Al5Sb3Se3 in Pmm2 by LDA → electron effective mass m* 0.20 m_e
Bi3NbO7 in C2221, +2.4% biaxial strain in the (010) plane, other dimensions held by evGW0@r2SCAN → calculated band gap E$_{g}$ 3.00 eV
trigonal HfZrTaSe$_{6}$ in P3m1, +1% isotropic strain within the (0001) plane by HSE06+D3(BJ) → mean density of states in a window of roughly ±0.2 eV centred on E$_{F}$ 0.239 states/eV per atom
cubic Ca$_{2}$NdRuO$_{6}$ in Fm-3m, keeping the Ba$_{2}$NdRuO$_{6}$ lattice by GGA-PBEsol (remark: doubtful) → mean density of states in a window of roughly ±0.2 eV centred on E$_{F}$ 1.022 states/eV per atom, spin polarization around the Fermi energy 65.00 %, largest local spin magnetic moment μ$_{spin}$ 2.256 μB
monoclinic Sc$_{4}$PAsBi$_{2}$ in P2/m, ordered P2/m structure with 46% unlike-atom pairs by GGA-PBEsol → mean density of states in a window of roughly ±0.4 eV centred on E$_{F}$ 0.390 states/eV per atom
rutile MgF2 in P42/mnm, +1% biaxial strain in the (110) plane by GW (G0W0@PBEsol) → calculated minimum direct band gap 11.28 eV; vs observed: unstrained MgF2 (P42/mnm): band gap = 12.0 eV
orthorhombic Ru$_{3}$Pd$_{3}$Al$_{5}$Sn in Cmm2, keeping the Ru$_{3}$Pd$_{3}$Al$_{5}$Ga lattice by r²SCAN → mean density of states in a window of roughly ±0.4 eV centred on E$_{F}$ 0.216 states/eV per atom
cubic Pd$_{2}$MnGa in Fm-3m by GGA-PBEsol → volume per atom 14.2 Å³ per atom
tetragonal YPd$_{6}$Sb in P4/mmm, ε_[001] = +2.4%, uniaxial by PET-MAD-S 1.6 (machine-learned potential) → volume per atom 16.8 Å³ per atom
trigonal CdZnSe$_{2}$ in P3m1 by LDA → direction-averaged hole mass m$_{h}$ (harmonic mean) 0.250 m_e
tetragonal GaAl$_{4}$P$_{5}$ in I-4m2 by GGA-PBEsol → calculated band gap E$_{g}$ 1.44 eV
orthorhombic Hf$_{2}$ZrScNb$_{4}$ in Cmm2, ordered Cmm2 structure with 0% unlike-atom pairs by HSE06 → calculated band gap E$_{g}$ 0.00 eV
tetragonal CaZrN$_{2}$ in I4$_{1}$/amd by r²SCAN → volume per atom 13.2 Å³ per atom
tetragonal Sc$_{3}$Fe$_{2}$Cu in P4/mmm by r²SCAN → volume per atom 15.7 Å³ per atom
trigonal Mo$_{2}$B in P-31m by GAM → heat of formation -0.07 eV atom⁻¹; vs observed: Mo2B (tetragonal, I4/mcm): formation enthalpy = -106.8 kJ/mol
monoclinic RbUO$_{3}$Cl in P2$_{1}$/m, ε_[100] = +2%, uniaxial by PET-OMat-S (machine-learned potential) → volume per atom 22.4 Å³ per atom; vs observed: unstrained RbUO3Cl (P21/m): volume = 20.88 Å³/atom (296 K, diffraction)
cubic In$_{2}$CoSn in F-43m by HISS → calculated band gap E$_{g}$ 0.00 eV
monoclinic CuNi$_{3}$Sn$_{3}$ in Cm by PET-OMat-S (machine-learned potential) → K$_{0}$ 101 GPa
In4Al2P5As in P3m1 by GFN1-xTB (tight binding) (remark: without LO-TO splitting) → highest optical phonon frequency at Γ 387 cm-1
monoclinic MnGeCl$_{4}$ in C2/m by rVV10 → heat of formation -1.12 eV atom⁻¹
rhombohedral LiVSe$_{2}$ in R3m, ε$_{biax}$ = +1.5% in the (0001) plane, all other strains zero by GGA-PBEsol (remark: doubtful) → electron effective mass m* 1.05 m_e
hcp Ta in P6$_{3}$/mmc by PET-OMat-S (machine-learned potential) → lowest optical phonon frequency at Γ (imaginary shown as negative) -68.68 cm-1
rhombohedral CaTiCl$_{6}$ in R-3m by HSE06 → heat of formation -1.99 eV atom⁻¹
monoclinic CdGa$_{4}$As$_{4}$Se in Cm by HSE06 → ⟨d⟩ from the As site to its 4 NNs 2.477 Å